r2SCAN predicts that the (001) surface of Sc5Co (space group Cmcm) has a work function φ of 3.19 eV.
r2SCAN gives β-MoB an energy released in the reaction with solid sulfur of 1.11 eV per S atom and a first-step mass gain due to S uptake of 30.0 %.
r2SCAN+rVV10 gives triclinic MnSb2F12 (space group P-1) an atomic volume of 13.3 A^3/atom. In experiments on MnSb2F12 (P-1), the volume is 14.37 Å³/atom (diffraction).
r2SCAN gives the (0001) face of rhombohedral SrCu2Ga (space group R-3m) a work function φ of 2.47 eV.
r2SCAN predicts that the (011) face of orthorhombic IrGe (space group Pnma) has an E_surf of 1.43 J/m2.
r2SCAN+U gives monoclinic NiS3O9 (space group Cc) a magnetic moment of 0.00 μ_B/atom.
r2SCAN predicts that orthorhombic CaGaAs (space group Pnma) has a magnetic moment of 0.00 μ_B/atom.
G0W0 with the Bethe-Salpeter equation (from r2SCAN) gives monoclinic C7H7N2SBr (space group C2/c) (remark: estimated for the indirect exciton, with the direct one at 4.32 eV) a calculated optical band gap (G0W0-BSE) of 4.21 eV.